DFT results

[r2SCAN] tetragonal Ta2VO6 (space group P42/mnm): bulk modulus = 209 GPa
[r2SCAN] OsTc5N3 (space group R3m): bulk modulus = 376 GPa
[r2SCAN] orthorhombic Hf3ZrC4 (space group Cmmm): bulk modulus = 242 GPa
[r²SCAN+rVV10] Ge2SeS (space group R3m): bulk modulus = 35 GPa
[PBEsol] cubic RuC (space group F-43m): bulk modulus = 283 GPa
[LDA] Cu6GeAs (space group Fm-3m): bulk modulus = 161 GPa
[r²SCAN+rVV10] rhombohedral MgGa2Ge2As2 (space group R-3m): bulk modulus = 70 GPa
[r²SCAN+U] monoclinic KVTeO6 (space group Cc): bulk modulus = 108 GPa
[r2SCAN] hexagonal Cu3Si (space group P63/mmc): bulk modulus = 165 GPa
[r2SCAN] monoclinic Co2Al4O9 (space group C2/m): bulk modulus = 206 GPa
[r2SCAN] AgGeSbS3 (space group P21/c): bulk modulus = 22 GPa
[r²SCAN+rVV10] triclinic Y8CoAl7W8O48 (space group P1): bulk modulus = 197 GPa
[r2SCAN] tetragonal Hf2Al5Si (space group P-4m2): bulk modulus = 119 GPa
[r2SCAN] cubic Ba2TiTaO6 (space group Fm-3m): bulk modulus = 173 GPa
[r2SCAN] monoclinic TlSbO2 (space group C2/c): bulk modulus = 20 GPa
[r2SCAN] tetragonal TaP (space group I41md): bulk modulus = 215 GPa; vs experiment: bulk modulus 225 GPa (synchrotron XRD in a diamond anvil cell)